Simulation summary

formula	space group	system	method	remark	result	expt.
rhombohedral ScIn3Se6	R3, No. 146	lattice fixed to that of ScIn3S6	DFT (PBEsol)	without LO-TO splitting	highest Γ-point phonon frequency 306 cm-1	-
cubic W2Rh	Fd-3m, No. 227	-	DFT-LDA	without LO-TO splitting	highest Γ-point phonon frequency 277 cm-1	-
rhombohedral ordered ScSe0.5Te0.5	R-3m, No. 166	-	SCAN	-	formation enthalpy -1.51 eV atom⁻¹	-
hexagonal MgCN2	P63/mmc, No. 194	-	r2SCAN50	-	computed E_gap 7.90 eV	-
cubic CaAlF6	Fm-3m, No. 225	+1.5% [111] uniaxial strain, lateral dimensions fixed	DFT (r2SCAN)	-	nearest-neighbor distance averaged over all atoms 1.854 Å; shortest Ca nearest-neighbour distance 2.260 Å; maximum first-shell bond length around calcium 2.260 Å	-
Zr3N4	R-3m	-	PET-OMAD-S (machine-learned potential)	-	atomic volume 12.0 Å3/atom	Zr3N4 (I-43d): volume = 10.94 Å³/atom (diffraction)
tetragonal CsAgH3	I4/mmm, No. 139	-	DFT (PBEsol)	-	directional harmonic mean hole mass ⟨1/mh*⟩⁻¹ 0.448 m_0; G_VRH 6.43 GPa; E_Hill 16.70 GPa; single-crystal elastic constant C11 28.06 GPa; single-crystal elastic constant C12 -1.71 GPa	-
Ba2PSbO6	Fm-3m	-	DFT-LDA	-	atomic volume 12.7 Å3/atom	-
tetragonal NiAgIn4	P4/mmm, No. 123	-	DFT (PBEsol)	-	atomic volume 21.1 Å3/atom	-
cubic Na2Rh	Fm-3m, No. 225	at 3 GPa	CHGNet 0.3.0 (machine-learned potential)	-	min. optical phonon freq. at Γ (imag. as negative) 143.6 cm-1	-
NaCa2CsCl6	R3	-	PET-MAD-S 1.6+D3(BJ) (machine-learned potential)	-	single-crystal elastic constant C44 12.77 GPa; polycrystalline Poisson's ratio ν (Hill average) 0.315; aggregate compressional wave velocity VP 3.973 km s⁻¹; aggregate shear-wave velocity VS 2.065 km s⁻¹; Debye temperature from elastic constants 223.8 K	-
monoclinic Hg3STe2	Cc, No. 9	-	DFT (PBEsol)	-	formation enthalpy -0.15 eV atom⁻¹	-
cubic V6SnSb	Pm-3, No. 200	-	PET-OMat-S (machine-learned potential)	-	atomic volume 15.2 Å3/atom	-
triclinic Ba2Ga2Al2Se5S3	P1, No. 1	-	DFT-LDA	-	computed E_gap 2.02 eV	-
rhombohedral CsKBrI	R3m, No. 160	+1% [0001] uniaxial strain	SCAN+rVV10	-	atomic volume 44.9 Å3/atom	-
Ag2AlGaSSe3	P1	-	hybrid DFT (HSE06)	-	computed E_gap 2.04 eV	-